Simulation summary

At the DFT-HSE06 level, Ba<sub>2</sub>ReO<sub>5</sub>(OH) (Cm) shows a computed smallest valence-to-conduction band separation at the same k-point of 4.01 eV, a computed electronic band gap E<sub>g</sub> with SOC included of 3.87 eV and a computed SOC-corrected minimum direct gap of 3.97 eV. According to r2SCAN+U+rVV10, Rb2MoOBr5 (I4mm) has a computed smallest valence-to-conduction band separation at the same k-point of 1.93 eV. At the DFT-HSE06 level, CsRbHBr<sub>3</sub> (Cmcm) shows a computed smallest valence-to-conduction band separation at the same k-point of 5.13 eV, a computed electronic band gap E<sub>g</sub> with SOC included of 5.01 eV and a computed SOC-corrected minimum direct gap of 5.01 eV. According to DFT-HSE06, In<sub>3</sub>AlSb<sub>4</sub> (I-42m) has a computed smallest valence-to-conduction band separation at the same k-point of 0.83 eV, a computed electronic band gap E<sub>g</sub> with SOC included of 0.59 eV and a computed SOC-corrected minimum direct gap of 0.59 eV. At the DFT-HSE06 level, Sr<sub>3</sub>P<sub>4</sub>O<sub>13</sub> (tristrontium tetraphosphate) (P-1) shows a computed smallest valence-to-conduction band separation at the same k-point of 7.26 eV and a computed electronic band gap E<sub>g</sub> with SOC included of 7.26 eV. According to DFT-HSE06, MgIrNbO<sub>6</sub> (P4<sub>2</sub>nm) has a computed smallest valence-to-conduction band separation at the same k-point of 1.57 eV. At the DFT-HSE06 level, K<sub>2</sub>OsCOBr<sub>5</sub> (Pnma) shows a computed smallest valence-to-conduction band separation at the same k-point of 1.98 eV. At the DFT-HSE06 level, Hg<sub>3</sub>MnS<sub>2</sub>F<sub>6</sub> (P-3m1) shows a computed smallest valence-to-conduction band separation at the same k-point of 4.58 eV and a computed electronic band gap E<sub>g</sub> with SOC included of 4.22 eV. According to DFT-HSE06, Cs<sub>6</sub>H<sub>5</sub>Br (C2/m) has a computed smallest valence-to-conduction band separation at the same k-point of 3.82 eV and a computed electronic band gap E<sub>g</sub> with SOC included of 3.82 eV. In the lab, Li2CO3 (C2/c) shows an optical gap of 7.5 eV (roughly, between 7.1 and 7.6 eV by the onset's assumed shape, at 295 K, by reflection electron energy loss spectroscopy). At the DFT-HSE06 level, Li<sub>2</sub>CO<sub>3</sub> (dilithium carbonate) (P6<sub>3</sub>/mcm) shows a computed smallest valence-to-conduction band separation at the same k-point of 6.32 eV and a computed electronic band gap E<sub>g</sub> with SOC included of 5.79 eV. At the DFT-HSE06 level, Ca<sub>2</sub>Ac<sub>3</sub>NpN<sub>6</sub> (P-1) shows a computed smallest valence-to-conduction band separation at the same k-point of 1.12 eV. According to DFT-HSE06, Rb2TlMg2Br7 (I4/mmm) has a computed smallest valence-to-conduction band separation at the same k-point of 5.03 eV, a computed electronic band gap E<sub>g</sub> with SOC included of 4.47 eV and a computed SOC-corrected minimum direct gap of 4.71 eV.